DFT results

We ran AM05+U on Sr2TiNbO6 in I4/m and found that its electronic DOS in a window of about ±0.2 eV centered on the Fermi energy is 0.218 states/eV per atom.

When Mn2Co3NiAu2N in Fmm2 is calculated with HSE06, the electronic DOS in a window of about ±0.2 eV centered on the Fermi energy is 0.358 states/eV per atom, the spin polarisation near the Fermi level is -40.73 % and the maximum spin magnetic moment on a single atom is 3.693 μB.

When Sr2NiReO6 in I4/m is calculated with PBEsol, the electronic DOS in a window of about ±0.2 eV centered on the Fermi energy is 0.510 states/eV per atom and the spin polarisation near the Fermi level is -62.74 %.

When Ta2AgO6 in No. 2 is calculated with TM (remark: doubtful: a missing or small moment may come from starting with too little spin, or none), the electronic DOS in a window of about ±0.2 eV centered on the Fermi energy is 0.294 states/eV per atom.

When Tl2Se in P-3m1 (on the lattice of In2Se) is calculated with HSE06, the electronic DOS in a window of about ±0.2 eV centered on the Fermi energy is 0.134 states/eV per atom.

When monoclinic Pt3Si is calculated with HSE06, the electronic DOS in a window of about ±0.2 eV centered on the Fermi energy is 0.137 states/eV per atom.

When VPt3 in Pm-3m (at 1.5 GPa) is calculated with r2SCAN, the electronic DOS in a window of about ±0.2 eV centered on the Fermi energy is 0.911 states/eV per atom, the spin polarisation near the Fermi level is 59.65 % and the maximum spin magnetic moment on a single atom is 1.610 μB. Experimentally, VPt3 (phase not stated) at ambient pressure has an ordered moment of 1 μB (for V, 1.7 K, atomically ordered).

When PbSiC3 in No. 160 (fixed GeSiC3 cell) is calculated with LDA, the electronic DOS in a window of about ±0.2 eV centered on the Fermi energy is 0.160 states/eV per atom.

When Ni3Co in P63/mmc is calculated with MS-B86bl (remark: doubtful: the cells may be in different spin or electronic states, so their differences needn't come from the stated change), the electronic DOS in a window of about ±0.2 eV centered on the Fermi energy is 1.004 states/eV per atom, the spin polarisation near the Fermi level is -70.85 % and the maximum spin magnetic moment on a single atom is 1.939 μB. As measured, Ni3Co (alloy, Fm-3m) has an ordered moment of 1.9 μB (for Co, neutron diffuse scattering).

When MgZr4N5 in Immm is calculated with MS-PBEl, the electronic DOS in a window of about ±0.2 eV centered on the Fermi energy is 0.234 states/eV per atom.

When CoNiRu6 in No. 65 is calculated with r2SCAN, the electronic DOS in a window of about ±0.2 eV centered on the Fermi energy is 1.043 states/eV per atom, the spin polarisation near the Fermi level is -26.12 % and the maximum spin magnetic moment on a single atom is 2.133 μB.

When Ni5Cu in No. 187 (-0.75% isotropic strain within the (0001) plane) is calculated with r2SCAN, the electronic DOS in a window of about ±0.2 eV centered on the Fermi energy is 1.225 states/eV per atom, the spin polarisation near the Fermi level is -76.14 %, the maximum spin magnetic moment on a single atom is 0.769 μB, the orbital moment of the most magnetic element is 0.052 μB, the energy difference ΔE with respect to the unstrained lattice is 1.753 meV per atom and the ⟨σ_∥⟩ (tension positive) is -3.345 GPa.

When TiZrTaSe6 in No. 156 (ε_biax = +3% in the (0001) plane, all other strains zero) is calculated with LDA, the electronic DOS in a window of about ±0.2 eV centered on the Fermi energy is 0.466 states/eV per atom.

When La3LuTe2SeS in No. 6 is calculated with HSE06, the electronic DOS in a window of about ±0.2 eV centered on the Fermi energy is 0.276 states/eV per atom.

When PdAu2 in No. 12 (uniaxial strain ∥ [010]: -1.2%) is calculated with r2SCAN, the electronic DOS in a window of about ±0.2 eV centered on the Fermi energy is 0.330 states/eV per atom and the uniaxial stress (tension positive) is -0.685 GPa.

We ran r2SCAN on YbScRh2Te2 in No. 115 (+1% isotropic strain within the (001) plane) (remark: doubtful: two programs disagree under PBEsol) and found that its electronic DOS in a window of about ±0.2 eV centered on the Fermi energy is 0.548 states/eV per atom and its energy difference ΔE with respect to the unstrained lattice is 2.312 meV per atom.

We ran LDA on Ru3ZnSn2 in No. 123 (under an applied pressure of 9 GPa) and found that its electronic DOS in a window of about ±0.2 eV centered on the Fermi energy is 0.748 states/eV per atom.

We ran HISS on Mo4AuGeC2 in No. 187 and found that its electronic DOS in a window of about ±0.2 eV centered on the Fermi energy is 0.377 states/eV per atom.

When BaZnPb2 in No. 139 is calculated with r2SCAN, the electronic DOS in a window of about ±0.2 eV centered on the Fermi energy is 0.465 states/eV per atom.

When Y3Co2Sn3 in No. 12 is calculated with OFR2, the electronic DOS in a window of about ±0.2 eV centered on the Fermi energy is 0.633 states/eV per atom.

When Ta2Pd4Au3 in No. 12 is calculated with MS-B86bl, the electronic DOS in a window of about ±0.2 eV centered on the Fermi energy is 0.303 states/eV per atom.

When CaPdAgSn2 in No. 119 is calculated with r2SCAN, the electronic DOS in a window of about ±0.2 eV centered on the Fermi energy is 0.452 states/eV per atom.

When ordered AlZrTe0.5Se0.5 in No. 99 (+2% isotropic strain within the (110) plane) is calculated with r2SCAN, the electronic DOS in a window of about ±0.2 eV centered on the Fermi energy is 0.627 states/eV per atom, the energy difference ΔE with respect to the unstrained lattice is 4.751 meV per atom and the ⟨σ_∥⟩ (tension positive) is 1.683 GPa.

We ran HSEsol on In3Se in No. 44 and found that its electronic DOS in a window of about ±0.2 eV centered on the Fermi energy is 0.266 states/eV per atom and its mean Fermi velocity ⟨v_F⟩ is 9.964 10⁵ m/s.

When BaCa2Al in Cmcm is calculated with r2SCAN-L, the electronic DOS in a window of about ±0.2 eV centered on the Fermi energy is 1.022 states/eV per atom.

When Pt2NiPdGe2 in No. 115 is calculated with HSEsol, the electronic DOS in a window of about ±0.2 eV centered on the Fermi energy is 0.100 states/eV per atom.

We ran r2SCAN on Ir3Pt4Cu in P4/mmm (on the lattice of Co3Pt4Cu) and found that its electronic DOS in a window of about ±0.2 eV centered on the Fermi energy is 1.160 states/eV per atom, its shear modulus (VRH average) is 154.8 GPa, its Young's modulus E in the Hill approximation is 414.0 GPa, its elastic stiffness constant C11 is 618.3 GPa, its elastic stiffness constant C12 is 305.4 GPa and its elastic stiffness constant C13 is 358.9 GPa.

When WNi7 in No. 225 (uniaxial strain ∥ [111]: +0.8%) is calculated with LDA (VWN), the electronic DOS in a window of about ±0.2 eV centered on the Fermi energy is 1.144 states/eV per atom.

We ran PBEsol on AuBiOSe in P4/nmm (on the lattice of AgBiOSe) and found that its electronic DOS in a window of about ±0.2 eV centered on the Fermi energy is 0.079 states/eV per atom.

When Mo2AlN in No. 194 (+2% isotropic strain within the (11-20) plane) is calculated with PBEsol, the electronic DOS in a window of about ±0.2 eV centered on the Fermi energy is 0.663 states/eV per atom, the energy difference ΔE with respect to the unstrained lattice is 8.405 meV per atom and the ⟨σ_∥⟩ (tension positive) is 6.687 GPa.

We ran HSE06 on L12 Ag3In (uniaxial strain ∥ [110]: +1.2%) and found that its electronic DOS in a window of about ±0.2 eV centered on the Fermi energy is 0.243 states/eV per atom and its mean Fermi velocity ⟨v_F⟩ is 14.71 10⁵ m/s.

When Zr8MnNi in C2/m is calculated with TM, the electronic DOS in a window of about ±0.2 eV centered on the Fermi energy is 1.199 states/eV per atom.